Computed values

- cubic AlCd2Cu3 (No. 213): r²SCAN volume 14.8 Å³/atom
- trigonal Pb2Hf5C4 (No. 164): r²SCAN volume 17.0 Å³/atom
- YbAl2O4 (P21): HSE06 volume 13.1 Å³/atom
- cubic InMgSc6 (No. 225): r²SCAN volume 23.7 Å³/atom
- monoclinic aluminum tetraoxycarbide (No. 9): r²SCAN volume 11.8 Å³/atom [experiment: Al4CO4 (Cmc21): volume = 12.46 Å³/atom (diffraction)]
- monoclinic Al2Ga4O9 (No. 12): HSE06 volume 10.1 Å³/atom
- Pt2AlSi (Pmn21): r²SCAN volume 15.2 Å³/atom
- orthorhombic Al5Ti2Ge (No. 65): r²SCAN volume 15.6 Å³/atom
- orthorhombic Al3MoZr2 (No. 63): r²SCAN volume 17.9 Å³/atom
- Cs2Mg19Te20 (P-4m2): r2SCAN+rVV10 volume 34.1 Å³/atom
- Li9In2N5 (P-1): r²SCAN volume 10.2 Å³/atom
- monoclinic Zn2BiBa3RbGe3O14 (No. 4): r²SCAN volume 17.1 Å³/atom
- monoclinic IrAlCl6 (No. 5): r2SCAN+rVV10 volume 22.0 Å³/atom
- tetragonal Ac2O2Te (No. 139): r²SCAN volume 24.7 Å³/atom
- orthorhombic Ga13Tb4 (No. 65): r²SCAN volume 20.1 Å³/atom
- Li2Pd2Al (I4/mmm): PBEsol volume 14.1 Å³/atom
- tetragonal MgAs2O6 (No. 136): HSE06 volume 9.3 Å³/atom
- rhombohedral Ge2P2S6 (No. 148): r2SCAN+rVV10 volume 22.1 Å³/atom
- tetragonal Li3AsSe4 (No. 121): r2SCAN+rVV10 volume 23.4 Å³/atom
- trigonal Ca6C9H9I2Br10 (No. 147): r²SCAN volume 21.9 Å³/atom
- LiInSe2 (R-3m): r2SCAN+rVV10 volume 21.3 Å³/atom
- α-lanthanum sulfide: r2SCAN+rVV10 volume 25.0 Å³/atom [experiment: volume = 25.78 Å³/atom (diffraction)]
- rhombohedral GaTaHf3C3 (No. 160): r²SCAN volume 13.9 Å³/atom
- orthorhombic zirconium monosilicide (No. 63): r²SCAN volume 17.9 Å³/atom [experiment: ZrSi (Pnma): volume = 17.41 Å³/atom (diffraction)]
- Li2Ni2(SO4)3 (C2/c): r2SCAN+U volume 11.3 Å³/atom
- rhombohedral ScSbO2 (No. 166): r²SCAN volume 15.1 Å³/atom
- monoclinic Bi4PbGe5O18 (No. 6): r2SCANh volume 15.4 Å³/atom
- tetragonal AlAgLiBS4 (No. 82): r²SCAN volume 18.2 Å³/atom
- trigonal Sn4Zr5N3 (No. 164): r²SCAN volume 17.6 Å³/atom
- monoclinic SnHf2O5 (No. 14): r²SCAN volume 13.1 Å³/atom
- tetragonal CdMgTe2 (No. 115): r2SCAN+rVV10 volume 34.0 Å³/atom
- triclinic Hf3GeO8 (No. 2): r²SCAN volume 11.0 Å³/atom